Computed values

We ran DFT (LDA) on Sc6Zn5In in Cmmm (on the lattice of Sc6Zn5Al) and found that its density of electronic states g(E) within roughly 0.4 eV on either side of the Fermi level is 0.802 states/eV per atom.
We ran TASK on P4SeO7 in P-1, triclinic (at 8 GPa) and found that its calculated direct band gap is 3.608 eV.
We ran DFT-PBEsol on Cu2CrSiSe4 in Pmn21, orthorhombic and found that its crystallographic density Dx is 5.189 g/cm³, its average distance from each atom to its closest neighbor is 2.344 Å, its unit-cell edge length a is 7.861 Å, its cell length b is 6.520 Å, its lattice parameter c is 6.532 Å and its mean bond length between the Cr site and its 4 nearest neighbours is 2.486 Å.
In experiments on unstrained ZrO2 (monoclinic, P21/c), the smallest direct gap is 5.3 eV (electron energy loss spectroscopy). When orthorhombic-I ZrO2 (+1.5% shear strain between [010] and [001]) is calculated with DFT-r2SCAN, the calculated direct band gap is 4.390 eV.
When PbCd2ZnSe4 (lead cadmium zinc selenide) in P1, triclinic is calculated with PET-OMat-S (machine-learned potential), the S-wave velocity of the polycrystalline material is 1.431 km/s and the elastic-constant Debye temperature TD is 157.6 K.
We ran PBEsol+DMFT on Cu3FeS4 (copper iron sulfide) in I-42m, tetragonal and found that its calculated band gap is 0.00 eV.
When InCuGaF6 in P312 is calculated with SCAN (remark: doubtful: it includes the strain energy of another functional's geometry), the formation enthalpy is -2.20 eV per atom.
We ran DFT-PBEsol on PtNi2Pb4 intermetallic in R-3m, rhombohedral (on the lattice of PtNi2Sn4) and found that its density of electronic states g(E) within roughly 0.2 eV on either side of the Fermi level is 0.398 states/eV per atom.
When CdZnSSe in R3m, rhombohedral is calculated with DFT (LDA), the formation enthalpy is -0.67 eV per atom.
We ran DFT-HSE06 on high-temperature La2WO6 (-2.25% biaxial strain in the (001) plane, other dimensions held) (remark: doubtful) and found that its directionally averaged hole effective mass (harmonic mean) is 2.310 m_0.
We ran DFT-PBEsol on WPd6Au2 intermetallic in C2/m, monoclinic and found that its calculated band gap is 0.00 eV.
When BaSr4Y4 intermetallic in I4/mmm, tetragonal is calculated with vdW-DF3-opt2, the density of electronic states g(E) within roughly 0.2 eV on either side of the Fermi level is 1.842 states/eV per atom.
When SiI3 in R-3 is calculated with r²SCAN+D3(BJ), the electron band mass is 1.02 m_0.
We ran SevenNet-0 (machine-learned potential) on NbIrCo2 in Amm2 (-2% uniaxial strain along [010]) and found that its average volume per atom is 13.2 Å3/atom.
When GeSi4C2 in R3m, rhombohedral (+1.5% biaxial strain in the (0001) plane) is calculated with vdW-DF3-opt2, the density of electronic states g(E) within roughly 0.4 eV on either side of the Fermi level is 0.164 states/eV per atom.
We ran SCAN+rVV10 on Tl2NbO3F in I4mm (-0.5% uniaxial strain along [100]) (remark: doubtful) and found that its electron band mass is 0.48 m_0.